trigonal Sn2GeSeTe2 (P3m1), (11-20) surface, thickness t = 6.4 Å | revTPSS | CBM depth below vacuum 4.16 eV
monoclinic NbNO (C2/m) | MACE-MPA-0 (machine-learned potential) | mean atomic volume 14.2 Å³ per atom; vs observed: NbNO (P21/c): volume = 10.65 Å³/atom (diffraction)